Compound	Space group	Case	Functional	Remark	Calculated minimum direct band gap [eV]	measured
AgCu3O2	R-3m	-	HSE06+D3(BJ)	-	1.979	-
wurtzite GaAs	P63mc	-	r2SCAN meta-GGA	-	0.946	GaAs (F-43m): band gap = 1.42 eV (300 K, bulk)
MoSeTe	P63mc	(0001) biaxial strain, ε = +0.8%	PBEsol0	-	2.456	-
α-Ga4GeO8	C2/m	-	rSCAN	-	2.947	-
Ge2SnSiO8	Pm	-0.5% biaxial strain in the (001) plane	DFT (PBEsol)	-	1.782	-
Cd5SeTe4	R3m	+1.6% biaxial strain in the (0001) plane	r2SCAN+rVV10	-	0.870	unstrained Cd5SeTe4 (alloy, F-43m): band gap = 1.43 eV (photoluminescence)
LuScSi2O7	C2	at 4 GPa	HSE06 hybrid DFT	-	6.781	-
Pb3S2Se	I4/mmm	-1% biaxial strain in the (001) plane	HSE06@PBE	-	0.431	-
Ga5AlAs6	P3m1	-	HSE06 hybrid DFT	-	1.517	-
Ba3ZrTi2O9	Cmmm	uniaxial [100] strain of -1.6%	PW91	-	2.062	-
Zn2Sn2P3As	C2	(010) biaxial strain, ε = +1%	HSE06@PBE	-	1.291	-
InGaO3	R-3	-2.4% uniaxial strain along [1-100], other dimensions held	HSE06 hybrid DFT	-	3.420	unstrained InGaO3 (β-Ga2O3 type, C2/m): band gap = 3.3 eV (approximate)
zinc-blende ZnS	F-43m	-	GW (G₀W₀@PBE)	-	3.287	band gap = 3.6 eV (sphalerite, at Γ)
Cd2ZnCl6	P-3m1	+4.5% uniaxial strain along [11-20], other dimensions held	r2SCAN+D3(BJ)	-	4.210	-
HfSiO4	Cmmm	at 6 GPa	HSE06@PBE	-	3.801	-
Li5TaO5	C2/m	+1.6% uniaxial strain along [100]	HSE06 hybrid DFT	-	5.364	-
Ga2PAs	P3m1	at 4.5 GPa	HSE06@PBE	-	1.796	GaP0.5As0.5 (alloy, F-43m): smallest direct gap = 2.04 eV (polycrystal, 1e+17 carriers per cm³, 300 K, electroreflectance)
Mo2Se3Te	P3m1	+1.5% uniaxial strain along [0001], other dimensions held	DFT-LDA	-	1.095	Mo2Se3Te (alloy, P63/mmc): optical gap = 1.42 eV (1 layer, photoluminescence peak)
In2GeSiO7	Cm	-	r2SCAN meta-GGA	-	3.250	-
HgAlInS2Se2	C2	-	r2SCAN+D4	-	1.656	-
zinc-blende GaP	F-43m	-2% uniaxial strain along [110]	DFT (PBEsol)	-	1.716	unstrained GaP (F-43m): smallest direct gap = 2.76 eV (E0 transition)
LaGaO3	Imma	-	HSE06 hybrid DFT	-	5.023	LaGaO3 (orthorhombic perovskite, Pnma): band gap = 4.4 eV
rhombohedral GeSe	-	-	DFT (PBE)	-	0.477	GeSe (Pnma): smallest direct gap = 1.15 eV (single crystal, room-temperature absorption)
NaTlO	P63mc	(0001) biaxial strain, ε = -0.5%	WC	-	1.613	-
In3Al5As8	P3m1	-	HSE06@PBE	-	1.284	-
Mg2SO	P4/mmm	(001) biaxial strain, ε = -1%	HSE06@PBE	-	4.683	-
α-Si3N4	-	-2.25% biaxial strain parallel to (0001), zero out-of-plane strain	HSE06 hybrid DFT	-	6.477	unstrained Si3N4 (P31c): optical gap = 5.6 eV (powder, diffuse reflectance edge)
BaSrTi2O6	P4/mmm	uniaxial [100] strain of -1.2%	HSE06 hybrid DFT	-	3.274	BaSrTi2O6 (alloy, Pm-3m): smallest direct gap = 3.96 eV (film, optical transmittance)
MgZn3O4	Amm2	uniaxial [010] strain of -2.4%	r2SCAN meta-GGA	-	1.681	MgZn3O4 (alloy, P63mc): band gap = 3.83 eV (film, optical absorption)
YAlN2	R-3m	-	mBJ	-	2.946	-
AgCuCl2	P3m1	at 4 GPa	PBE+D4	doubtful: it relaxed to a cell whose proportions differ from the given one's by over 8%	0.425	-
Ca2ScNbO6	P4/mmm	-	DFT (PBEsol)	-	1.369	-